First-principles data

According to PET-MAD-S 1.6 (machine-learned potential), In$_{2}$AlGaSe$_{4}$ (space group P1) (+1.6% biaxial strain in the (001) plane) has a volume of 28.3 Å^3/atom.
According to r2SCAN meta-GGA, La$_{2}$AlInO$_{6}$ (space group P2$_{1}$/c) has a volume of 12.5 Å^3/atom.
At the DFT (PBEsol) level, CsSrBr$_{3}$ (cesium strontium bromide) (space group Pnma) shows a volume of 37.4 Å^3/atom.
According to HSE06+D3, CuS$_{2}$Cl (space group C222$_{1}$) (remark: doubtful: it relaxed to a cell whose proportions differ from the given one's by over 8%) has a volume of 23.1 Å^3/atom.
At the r²SCAN+D3(BJ) level, Rb$_{2}$AgAuS$_{2}$ (space group P-6m2) shows a volume of 26.2 Å^3/atom.
At the r2SCAN meta-GGA level, CsGeSb (space group P3m1) shows a volume of 36.3 Å^3/atom.
At the PET-OMAD-S+D3(BJ) (machine-learned potential) level, MgCd$_{3}$S$_{4}$ (space group P3m1) (+1.5% uniaxial strain along [0001]) shows a volume of 23.6 Å^3/atom.
At the PET-MAD-S 1.6 (machine-learned potential) level, beta-MoB2 (space group R-3m) (at 10 GPa) shows a volume of 8.8 Å^3/atom. Experimentally, MoB2 (P6/mmm) at ambient pressure has a volume of 8.14 Å³/atom (diffraction).
According to r²SCAN+D4, Zn5Se4Te (space group I-4m2) (+1% biaxial strain in the (100) plane) has a volume of 23.9 Å^3/atom.
At the DFT (PBEsol) level, Rh$_{3}$Sn (space group P6$_{3}$/mmc) shows a volume of 14.9 Å^3/atom.
At the DFT (PBEsol) level, VAu$_{7}$ (space group Fm-3m) shows a volume of 16.8 Å^3/atom.
According to r2SCAN meta-GGA, Sr2CaS3 (space group P-3m1) has a volume of 26.1 Å^3/atom.
According to PBEsol+D3(BJ), α-boron suboxide (at 4 GPa) has a volume of 7.1 Å^3/atom. Experimentally, B6O (R-3m) at ambient pressure has a volume of 7.37 Å³/atom (diffraction).
At the r²SCAN+D3(BJ) level, BeHg$_{3}$S$_{2}$Se$_{2}$ (space group Fmm2) shows a volume of 23.8 Å^3/atom.
According to DFT-LDA, AgAlO$_{2}$ (silver aluminate) (space group I-42d) has a volume of 12.2 Å^3/atom. Experimentally, AgAlO2 (P63/mmc) has a volume of 11.09 Å³/atom (diffraction).
According to DFT (PBEsol), Ni$_{2}$CuZn$_{4}$ (space group I4/mmm) has a volume of 13.0 Å^3/atom.
According to r2SCAN meta-GGA, Ru$_{3}$Pt (space group Pm-3m) has a volume of 13.9 Å^3/atom.
According to PET-MAD-S 1.6 (machine-learned potential), AlGa$_{3}$P$_{2}$Bi$_{2}$ (space group C2) has a volume of 25.4 Å^3/atom.
At the HSE06 hybrid DFT level, La$_{2}$S$_{2}$Te (space group Immm) shows a volume of 35.9 Å^3/atom.
According to HSE06+D3(BJ), CuBr$_{3}$ (space group C2/m) has a volume of 24.7 Å^3/atom.
According to r2SCAN meta-GGA, CdZn$_{2}$Te$_{3}$ (space group Cc) has a volume of 30.6 Å^3/atom.
At the HISS level, NaYIn2Br6 (space group R3) shows a volume of 35.1 Å^3/atom.
According to HSE06 hybrid DFT, MgNb$_{2}$Ni$_{3}$ (space group P4/mmm) (-0.8% biaxial strain in the (001) plane) has a volume of 13.7 Å^3/atom.
At the r2SCAN meta-GGA level, SrAg$_{2}$Zn$_{2}$ (space group I4/mmm) shows a volume of 21.6 Å^3/atom.